First-principles data

FeAl (Pm-3m), -1.2% biaxial strain in the (001) plane by CHGNet 0.3.0 (machine-learned potential) → E(ε) − E(0) 1.653 meV atom⁻¹, average in-plane stress (tensile positive) -1.836 GPa
cubic perovskite strontium stannate by PBE → atomic volume 13.8 A^3/atom; vs observed: SrSnO3 (Pnma): volume 13.13 Å³/atom (diffraction)
FePt3Ni2 (P2/m) by PET-OMat-S (machine-learned potential) → atomic volume 13.2 A^3/atom
lonsdaleite germanium, -2.25% strain along [11-20], no Poisson relaxation by GFN1-xTB (tight binding) (remark: without LO-TO splitting) → maximum zone-center phonon frequency (no LO-TO splitting) 245 cm^-1; vs observed: unstrained Ge (4-layer polytype, P63/mmc): highest zone-centre phonon 299 cm⁻¹ (powder, Raman)
Zn2Cd4SeTe5 (Pmm2), +0.8% equibiaxial strain in (010) by r2SCAN → CBM effective mass 0.10 mₑ
Ag2Ni3Sn2 (C2/m), uniaxial strain ε = -1.5% along [010] by PBE → lattice parameter a 12.10 Å, b 3.996 Å, unit cell dimension c 5.417 Å, D_calc 8.497 g cm⁻³, ⟨dNN⟩ 2.597 Å, shortest Ag–neighbor distance in the first coordination shell 2.664 Å
Ta2O5 (tantalum pentoxide) (Cmmm), uniaxial strain ε = -1% along [010] by PBE → lattice parameter a 3.893 Å, b 13.02 Å, unit cell dimension c 3.891 Å, D_calc 7.443 g cm⁻³, ⟨dNN⟩ 1.947 Å, shortest Ta–neighbor distance in the first coordination shell 1.907 Å; vs observed: unstrained Ta2O5 (orthorhombic): density 8.02 g/cm³ (theoretical density)
MnGeS2 (C2/m) by PBE → atomic volume 18.6 A^3/atom
Mg2CuO3 (Immm), uniaxial strain ε = +0.8% along [010] by PBE → magnetic moment per atom 0.16 μ_B/atom
InSc3N4 (Pmm2) by r2SCAN → CBM effective mass 0.78 mₑ
Sr2H2ClBr (P4mm), +2.25% shear strain between [110] and [001] by GW (G0W0 from PBE) → computed smallest direct gap 5.903 eV
rock-salt tin antimonide, uniaxial strain ε = -2% along [111] by PBE (remark: doubtful) → average strain perpendicular to the loading direction 0.816 %
TaSnS4, 2D sheet, strained +2% along both in-plane axes by PBEsol → ⟨dNN⟩ 2.486 Å, thickness t measured between outermost atomic centres 2.809 Å, shortest Ta–neighbor distance in the first coordination shell 2.446 Å, maximum distance from Ta to its first-shell neighbors 2.485 Å
Ga3PAs2 (Cc), +2.25% biaxial strain in the (010) plane by GLLB-SC → hole effective mass (harmonic mean over directions) 0.140 mₑ
Ge3C (R3m) by PBE → atomic volume 17.9 A^3/atom
hcp zinc (P63/mmc), uniaxial strain ε = +2% along [0001] by PBE+D3(BJ) → atomic volume 14.6 A^3/atom; vs observed: unstrained Zn (P63/mmc): volume 15.21 Å³/atom (diffraction)